DFT-HSE06 run on MgSc2GeN4 (I-42m), uniaxially strained by -0.5% along [100] finished: computed smallest direct gap = 4.372 eV, energy relative to the unstrained cell = 0.102 meV/atom, uniaxial stress, positive in tension = -0.459 GPa
DFT-HSE06 run on HfZr2SiC4 (P3m1), at 2.5 gigapascals finished: computed smallest direct gap = 1.665 eV, hole mass (harmonic mean over directions) = 1.073 m_e
DFT (LDA) run on PbSnO3 (P4/mbm) finished: computed smallest direct gap = 2.415 eV; vs experiment: PbSnO3 (Fd-3m): band gap 2.8 eV (powder, UV-vis diffuse reflectance)
HSE12 run on C8H18N2Te4 (C2/m) finished: computed smallest direct gap = 1.981 eV, hole mass (harmonic mean over directions) = 0.973 m_e